crystal & space group & method & result & measured \\
\hline
MgLa2TiO6 & R-3 & B3LYP & average volume per atom 12.4 A^3/atom & MgLa2TiO6 (P21/c): volume 12.10 Å³/atom (diffraction) \\
MgGeF4 & Amm2 & DFT-PBEsol & theoretical energy band gap 3.56 eV & - \\